{"compound": "wurtzite InSb", "method": "PET-OMAD-S (machine-learned potential)", "remark": "without LO-TO splitting", "highest Γ-point phonon frequency [cm-1]": 174, "measured": "InSb (F-43m): highest zone-centre phonon = 179.5 cm⁻¹ (300 K, THz-TDS and far-FTIR reflectivity)"}
{"compound": "Si2GeSn", "space_group": "#25", "system": "+4.5% shear deformation between [100] and [001]", "method": "PET-MAD-S 1.6 (machine-learned potential)", "remark": "without LO-TO splitting", "highest Γ-point phonon frequency [cm-1]": 458}